| formula | space group | method | atomic volume [Å³ per atom] | measured |
|---|---|---|---|---|
| monoclinic Sc$_{4}$AlInN$_{6}$ | C2/m, No. 12 | SevenNet-0 (machine-learned potential) | 11 | - |
| zinc-blende CdSe | - | PET-OMAD-S (machine-learned potential) | 28 | CdSe (P63mc): volume 28.05 Å³/atom (diffraction) |
| BaNa2S2 | P-3m1 | r2SCAN | 27 | - |
| monoclinic In$_{3}$Al$_{2}$GaP$_{3}$As$_{3}$ | Cm, No. 8 | PET-OMAD-S (machine-learned potential) | 24 | - |
| monoclinic InScGaAlO$_{6}$ | Cm, No. 8 | MACE-MPA-0 (machine-learned potential) | 12 | - |
| InGaSe2 | P-3m1 | PET-OMat-S+D3(BJ) (machine-learned potential) | 27 | - |
| NbS2 | P-3m1 | PBE+D3(BJ) | 18 | - |
| monoclinic ordered Si$_{0.75}$Ge$_{0.25}$ | Cc, No. 9 | LDA | 19 | - |
| orthorhombic SnGe$_{2}$ | Imm2, No. 44 | PET-OMat-S (machine-learned potential) | 28 | - |
| TeSe3 | Im-3m | LAK | 26 | - |
| tetragonal MgY$_{2}$Sb$_{2}$ | P4/mbm, No. 127 | PET-MAD-S 1.6 (machine-learned potential) | 27 | - |
| monoclinic GeSi$_{2}$N$_{4}$ | Pm, No. 6 | revPBE | 12 | - |
| B2 AlCo | - | optB88-vdW | 12 | - |
| cubic TiFe | Pm$\bar{3}$m, No. 221 | PBEsol | 12 | volume 13.18 Å³/atom (diffraction) |
| BaSrSi4 | I-4m2 | PBEsol | 23 | - |
| orthorhombic PtSi$_{2}$C$_{2}$Sn | Imm2, No. 44 | PBE | 14 | - |
| monoclinic PdNi$_{3}$GeSi | P2$_{1}$/m, No. 11 | PBE | 12 | - |
| chalcopyrite CdSnP$_{2}$ | - | LDA | 24 | - |
| orthorhombic ZrGeO$_{4}$ | Cmmm, No. 65 | PBEsol | 11 | ZrGeO4 (I41/a): volume 10.41 Å³/atom (diffraction) |
| cubic ZnTe | F$\bar{4}$3m, No. 216 | Stillinger-Weber (force field) | 28 | volume 28.22 Å³/atom (diffraction) |
| tetragonal ordered GeTe$_{0.5}$S$_{0.5}$ | P4/mmm, No. 123 | TPSS | 24 | - |
| tetragonal ordered PbTe$_{0.5}$S$_{0.5}$ | P4/mmm, No. 123 | rSCAN | 31 | - |
| HfTe2 | P-3m1 | PBE+D3(BJ) | 29 | - |
| orthorhombic NaAgCl$_{2}$ | Pmmn, No. 59 | PET-MAD-S 1.6 (machine-learned potential) | 22 | - |